First-principles data

compound, space group, system, theory, remark, result, expt.
FeRhF6, R-3, -, r2SCAN+U, -, site magnetic moment (max.) 4.06 μ_B; saturation magnetization 0.60 T; energy of the lowest non-ferromagnetic order relative to the ferromagnetic state 3.7 meV per magnetic atom, -
MnTcI2Br4, C2, -, r2SCAN+U, -, density ρ 4.54 g/cm³; energy relative to competing phases 7 meV atom⁻¹, -
CaCuSn, Imm2, -, r²SCAN, -, density ρ 5.56 g/cm³; energy relative to competing phases 3 meV atom⁻¹; cohesion energy 3.58 eV atom⁻¹; DOS at EF 0.34 per eV per atom, -
PmRu2P2, I4/mmm, -, r²SCAN, -, bulk elastic modulus 141 GPa, -
GeSi3O8, P-4, -, r²SCAN, -, density ρ 2.63 g/cm³; energy relative to competing phases 32 meV atom⁻¹; cohesion energy 6.07 eV atom⁻¹, -
Sr4La3Sb4Cl6, R-3m, -, r²SCAN, -, volume 32 Å³ per atom, -
LaCoZn2, Cmcm, -, GGA-PBE, -, density ρ 7.32 g/cm³; cohesion energy 3.13 eV atom⁻¹; DOS at EF 0.71 per eV per atom, -
Ca2Mn3O8, C2/m, "double counting: following, kelvin: 600", PBEsol+DMFT at 600 K, -, "proportion of states on the magnetic ions at the poorer edge of the DMFT band gap, defined as 0 if the gap is absent or set by a broad band 63 %; average long-lived magnetic moment of the Mn atoms from DMFT 3.0 μ_B", -
Na3Mg2PBr4, R-3m, -, G₀W₀@r2SCAN, -, "computed minimum direct gap minus fundamental gap from G0W0, excluding exciton binding 0.15 eV", -
Fe3N2, Pnma, -, r²SCAN, the magnetic order is undecided, site magnetic moment (max.) 2.98 μ_B; saturation magnetization 2.16 T; Fermi-level spin polarization magnitude 2 %; energy of the lowest non-ferromagnetic order relative to the ferromagnetic state 3 meV per magnetic atom, -
Mn2CoAsN, I4/mcm, -, r²SCAN, -, site magnetic moment (max.) 3.29 μ_B; saturation magnetization 0.00 T; Fermi-level spin polarization magnitude 0.0 %, -
Pr3CBr5, P-1, -, r2SCAN+rVV10, -, volume 31 Å³ per atom, -
BaAgO2, Cmcm, -, r²SCAN, -, volume 18 Å³ per atom, -
TlGeI3, R3c, -, r²SCAN, -, enthalpy of formation -0.5 eV atom⁻¹, -
Zr3Ti2PtSn3, P63/mcm, -, r²SCAN, -, enthalpy of formation -0.6 eV atom⁻¹, -
CsCuO2, Cmcm, -, r²SCAN, -, volume 23 Å³ per atom, volume = 21.59 Å³/atom (diffraction)
Mg3SbN, Pm-3m, -, GGA-PBE, -, enthalpy of formation -0.6 eV atom⁻¹, -
Na3BiCo2W2O12, P1, -, r2SCAN+U, -, computed VBM–CBM gap 1.6 eV, -
CsFe(SO4)2, P-3, -, r2SCANh, -, computed VBM–CBM gap 3.3 eV, -
potassium metaborate, R-3c, -, r²SCAN, -, density ρ 2.40 g/cm³; energy relative to competing phases -49 meV atom⁻¹; cohesion energy 5.65 eV atom⁻¹, density = 2.3 g/cm³ (298 K)
Rb2KLuBr6, Pc, -, r2SCAN+rVV10, -, density ρ 3.97 g/cm³; energy relative to competing phases 23 meV atom⁻¹; cohesion energy 3.65 eV atom⁻¹, -
BaLu2O4, Pnma, -, r²SCAN, -, optical dielectric constant calculated with r2SCAN 4.11, -
CaCdO2, R-3m, -, r2SCANh, -, volume 13 Å³ per atom, -
Ra2ScNbO6, R-3m, -, r²SCAN, -, enthalpy of formation -3.3 eV atom⁻¹, -
Rb3HgF5, P63/mcm, -, HSE, -, computed minimum direct band gap 3.74 eV, -
Lu2MnPd2, Cmce, -, r²SCAN, -, volume 20 Å³ per atom, -
BaMg4Si2, P4_2/mnm, -, GGA-PBE, -, net spin moment 0.0 Bohr magnetons per atom, -
Ti3Si, Pm-3n, -, GGA-PBE, -, volume 16 Å³ per atom, -
La2Ti3O9, I4mm, -, r2SCAN+U, -, enthalpy of formation -3.4 eV atom⁻¹, -
Y3Sn, Pm-3m, -, r²SCAN, -, net spin moment 0.6 Bohr magnetons per atom, -
Cu5Co3O8, R-3m, -, r²SCAN, -, site magnetic moment (max.) 0.90 μ_B; saturation magnetization 0.00 T; energy of the lowest non-ferromagnetic order relative to the ferromagnetic state -37 meV per magnetic atom, -
Tl4WO5, I-4, -, HSE, -, computed minimum direct band gap 3.07 eV, -